Simulation summary

orthopyroxene MnGeO3
functional: HSEsol
calculated least direct gap: 2.70 eV

orthorhombic Ba3Dy2P4S16 in Pbcn, geometry optimized with r2SCAN
functional: HISS
remark: 4f levels left out
calculated least direct gap: 3.87 eV

perovskite KZnF3
functional: RPBE
calculated least direct gap: 4.97 eV

cubic RbBH4 in F-43m
functional: HSEsol
calculated least direct gap: 7.28 eV

Ag5IO6 in R-3c, on the r2SCAN structure
functional: LC-ωPBE
calculated least direct gap: 6.36 eV
experimental value: band gap = 1.4 eV (optical)

trirutile-type NiTa2O6, geometry: r2SCAN+U
functional: mTASK
calculated least direct gap: 3.27 eV

trigonal Te in P3_121
functional: OFR2
calculated least direct gap: 0.20 eV
experimental value: band gap = 0.32 eV

β-Ag2MoO4
functional: HSEsol
calculated least direct gap: 3.52 eV
experimental value: optical gap = 3.38 eV (the highest of five samples, the lowest being 3.30 eV, at an unstated temperature, by diffuse reflectance, on a powder)